Computed values

antifluorite Li2Te [Fm-3m]
functional: DFT-r2SCAN
calculated smallest direct gap: 3.915 eV

ilmenite CdSnO3 [R-3], +4.5% biaxial strain in the (11-20) plane
functional: HSE06@PBE
calculated smallest direct gap: 2.353 eV
measured: unstrained CdSnO3 (ilmenite, R-3): band gap = 3.07 eV

GaAl2Sb2As [Imm2]
functional: mBJ
calculated smallest direct gap: 1.254 eV

CaZrO3 [P3m1]
functional: HSE06@PBE
calculated smallest direct gap: 5.614 eV

SnSiO4 [C2]
functional: HSE06@PBE
calculated smallest direct gap: 4.141 eV

TiSSe, 2D slab, constrained to the SnSSe lattice
functional: WC
calculated smallest direct gap: 0.318 eV

Ga2O3 [R-3], +2.4% axial strain in the [0001] direction
functional: mBJ
calculated smallest direct gap: 4.927 eV
measured: unstrained Ga2O3 (β, C2/m): smallest direct gap = 4.9 eV (ARPES)

CdZnAs2S7 [C2], on the lattice of CdZnV2S7
functional: DFT-PBE
calculated smallest direct gap: 0.970 eV

1T-SnSe2, +2.25% axial strain in the [11-20] direction
functional: GW (G₀W₀@PBE)
calculated smallest direct gap: 1.040 eV
measured: unstrained SnSe2 (CdI2 type, P-3m1): smallest direct gap = 1.62 eV (single crystal, 300 K, forbidden direct transitions, optical absorption edge)

cinnabar HgTe [P3121]
functional: GW (G₀W₀@PBE)
calculated smallest direct gap: 0.886 eV
measured: HgTe (F-43m): band gap = 0 eV (a semimetal, at an unstated temperature)

InGaAsP [Cm], (010)-plane biaxial strain: -1%
functional: SCAN
calculated smallest direct gap: 0.482 eV

rock-salt ScN [Fm-3m]
functional: DFT-r2SCAN
calculated smallest direct gap: 1.301 eV
measured: smallest direct gap = 2.1 eV (rock-salt)

α-quartz GeO2 [P3221]
functional: DFT-HSE06
calculated smallest direct gap: 5.138 eV
measured: band gap = 6.6 eV (hexagonal, quartz type)

BaSrZr2O6 [P4/mmm], (001)-plane biaxial strain: +2%
functional: HSE06@PBE
calculated smallest direct gap: 5.286 eV

Sr2TiSnO6 [Fm-3m]
functional: PBE0
calculated smallest direct gap: 5.618 eV

GeSi5 [I-4m2], (110)-plane biaxial strain: -1%
functional: GFN1-xTB (tight binding)
calculated smallest direct gap: 0.407 eV

Pb2ZrTiO6 [Pmm2], +1.5% equibiaxial strain in (010), other strain components zero
functional: DFT (LDA)
calculated smallest direct gap: 2.194 eV

SrCaHf2O6 [Fm-3m], on the lattice of SrCaTi2O6
functional: AM05
calculated smallest direct gap: 3.741 eV

YScGaN3 [P3m1]
functional: DFT (LDA)
calculated smallest direct gap: 1.695 eV

SnPtS4, 2D slab
functional: DFT-HSE06
calculated smallest direct gap: 2.656 eV

Sr2ScNbO6 [Amm2], (010)-plane biaxial strain: +3%
functional: revPBE
calculated smallest direct gap: 2.034 eV

SrCaPI [Pmm2]
functional: optB88-vdW
calculated smallest direct gap: 1.112 eV

TiSiN2O [Cc], +2.4% equibiaxial strain in (001), other strain components zero
functional: HSE06+D3(BJ)
calculated smallest direct gap: 3.583 eV

cubic Rb2S, (001)-plane biaxial strain: -3%
functional: HSE06@PBE
calculated smallest direct gap: 3.377 eV

Ga3AlP4 [Amm2]
functional: PBEsol+D3
calculated smallest direct gap: 1.563 eV

Ge3Si5 [Cmm2], +1.6% axial strain in the [010] direction
functional: PBE0@PBE
calculated smallest direct gap: 1.502 eV

GaTe, 2D slab, +2% equibiaxial in-plane strain
functional: HSE06@PBE
calculated smallest direct gap: 2.043 eV

hexagonal BN, (0001)-plane biaxial strain: +0.5%
functional: HSE06@PBE
calculated smallest direct gap: 4.815 eV
measured: BN (hexagonal (h-BN), P63/mmc): smallest direct gap = 6.45 eV (film, doped, 300 K, photocurrent excitation spectroscopy)

Li2TaNbO6 [R3]
functional: PBE0
calculated smallest direct gap: 5.705 eV

B1 AgCl
functional: SCAN
calculated smallest direct gap: 3.491 eV
measured: smallest direct gap = 5.15 eV

RbKH4N2 [Pm], +1.5% axial strain in the [100] direction
functional: DFT-r2SCAN
calculated smallest direct gap: 2.595 eV

Cd2ZnS3 [Imm2], under an applied pressure of 1.5 GPa
functional: HSE06@PBE
calculated smallest direct gap: 2.237 eV